First-principles data

Formula	Space group	Case	Method	Remark	Result	observed
Ta2Nb3C2N3	Amm2	-	WC	-	average DOS within approximately ±0.2 eV of the Fermi level 0.495 states/eV per atom	-
SiGe	Pmm2	+3% biaxial strain in the (001) plane, other dimensions held	GGA-PBE	-	E_strain 20.44 meV per atom; average of the two in-plane principal stresses (tension taken as positive) 4.626 GPa	-
EuAl2Si2	P-3m1	+0.5% axial strain in the [0001] direction	PET-OMat-S (machine-learned potential)	-	mean atomic volume 21.5 A^3/atom	unstrained EuAl2Si2 (P-3m1): volume = 21.98 Å³/atom (293 K, diffraction)
Na3Sb	Pmm2	at 2 GPa	DFT-LDA	doubtful	average DOS within approximately ±0.2 eV of the Fermi level 0.194 states/eV per atom; mean Fermi velocity ⟨v_F⟩ 7.443 10⁵ m/s	-
Cs2SnBrClI4	I4mm	+3% biaxial strain parallel to (001)	GGA-PBEsol	-	mean atomic volume 41.4 A^3/atom	-
gray Se	-	+1% axial strain in the [11-20] direction	r2SCAN+D3(BJ)	doubtful	directional harmonic mean hole mass ⟨1/m_h*⟩⁻¹ 0.388 m0	unstrained Se (trigonal, P3121): hole mass = 1.4 m_e (density-of-states)
SrTiGeO5	P21/c	+2.4% biaxial strain parallel to (001)	MACE-MPA-0+D3(BJ) (machine-learned potential)	-	E_strain 9.630 meV per atom; average of the two in-plane principal stresses (tension taken as positive) 4.770 GPa	-
body-centered cubic Nb	-	-1% biaxial strain parallel to (001)	optB88-vdW	-	mean atomic volume 18.1 A^3/atom	unstrained Nb (Im-3m): volume = 17.98 Å³/atom (diffraction)